MACE-MPA-0 (machine-learned potential) gives monoclinic Mg3ZnSn2O8 in Pm a highest zone-centre vibration of the computed cell of 666.2 cm⁻¹ and an energy of mixing from Mg2SnO4 and Zn2SnO4 in the Pbam structure of 7.192 meV/atom.
r2SCAN gives hexagonal K6MgO4 in P63mc a lattice constant a of 8.453 Å and a lattice constant c of 6.581 Å. When K6MgO4 (P63mc) is measured, a = 8.47, c = 6.58 Å (hexagonal, single crystal).
PBEsol gives defect chalcopyrite CdGa2Se4 in I-4 a formation energy of -0.59 eV/atom.
PBEsol predicts that a neutral C interstitial in Co2PtNi in Pmmm (32-atom cell) has a density of states within about 0.4 eV of the Fermi level of 1.125 states/eV per atom, a spin polarisation near the Fermi level of -62.38 % and a largest spin moment on one atom of 1.784 μB.
LDA predicts that hexagonal NbC in P63/mmc has a density of states within about 0.2 eV of the Fermi level of 0.464 states/eV per atom and a mean Fermi velocity of 5.814 10⁵ m/s.
r2SCAN+SOC predicts that the tetragonal RuIrSi2 (110) surface in P4/mmm (19.0 Å thin film) has a computed band gap of 0.00 eV.
PBE predicts that the (11-20) surface of W2CO in P3m1 (4.4 Å film) has a work function of 3.53 eV.
LDA gives a neutral vacant hafnium site (site 3 of 3) in monoclinic ordered Hf0.75Ti0.25S2 in P2/m (24-atom supercell, referenced to the pure elements) (remark: doubtful: it includes the strain energy of another functional's geometry) a formation energy of 9.28 eV.
GLLB-SC predicts that rhombohedral BiSbSeTe2 in R3m has a computed smallest direct gap of 0.250 eV.
PET-OMat-S (machine-learned potential) predicts that IrCo6 in R-3 has a formation energy of 0.03 eV/atom.
PBEsol+U gives the (001) surface of TiO2 in Pnma (13.5 Å film) an electron affinity of 3.14 eV. In the lab, TiO2 (phase not stated) shows an electron affinity of 3.9 eV.
MEAM (force field) gives the bcc Fe (001) surface in Im-3m (15.6 Å thin film) a surface energy of 2.51 J/m2. Experiment gives Fe (Im-3m) a mean surface energy of 2.1 J/m² (generally measured just below the melting point).
PBE gives a neutral Rb vacancy (11-fold site) in Rb3Bi in P63/mmc (24-atom cell) a mean outward shift of the defect site's first shell of neighbours of -0.151 Å and a largest shift of a host atom of 0.495 Å.
LDA gives the 3R-LaCuO2 (11-20) surface (5.8 Å thin film) an ionization energy of 3.52 eV.
SevenNet-0 (machine-learned potential) gives monoclinic Zr2TiMoSi8 in P2 a formation energy of -0.57 eV/atom.
r2SCAN gives substitutional lead on the aluminum site (next to 3 Al and 11 Li) in monoclinic Li5Al4 in C2/m (substitution level 1/32) a substitution energy of -0.12 eV.
LAK gives a neutral N vacancy (next to 2 Ge and 1 Si) in Si3Ge3N8 in R3 (28-atom cell, from the pure elements) (remark: doubtful: it includes the strain energy of another functional's geometry) a formation energy of 3.75 eV.
EAM (force field) gives tetragonal Ni3Fe in I4/mmm a volume of 10.5 Å³/atom. When Ni3Fe (Pm-3m) is measured, the volume is 11.14 Å³/atom (diffraction).
r2SCAN predicts that As substituting for Si (next to 2 Al, 2 Si and 8 Ti) in Ti4AlSi3 in I4/mmm (1 in 12) has a density of states within about 0.4 eV of the Fermi level of 0.573 states/eV per atom.
PBE gives a 2D form of NbWReS6 a lattice constant a of 3.207 Å, a lattice constant b of 16.65 Å and a height between the outermost atoms of 3.208 Å.
PBE predicts that substitutional iron on the scandium site (site 2 of 3) in trigonal InSc3Al2N6 in P3m1 (substitution level 1/9) has a lattice constant a of 3.402 Å, a lattice constant c of 15.94 Å, a mean distance from the doped site to its 4 nearest neighbours of 1.970 Å and a change in volume per atom of -1.257 %.
PBE gives O substituting for N (next to 2 Ru and 4 V) in VRuN in I-4m2 (1 in 10) a density of states within about 0.4 eV of the Fermi level of 0.815 states/eV per atom.
MACE-MPA-0 (machine-learned potential) predicts that cubic ordered NaBr0.25Cl0.75 in Pm-3m has a bulk modulus of 21 GPa.
PBE gives the trigonal PtSeTe (11-20) surface in P3m1 (7.8 Å thin film) a mean distance to the nearest neighbour of 2.536 Å, a distance between the film's outermost nuclei of 6.216 Å and a shortest distance between two atoms of 2.437 Å.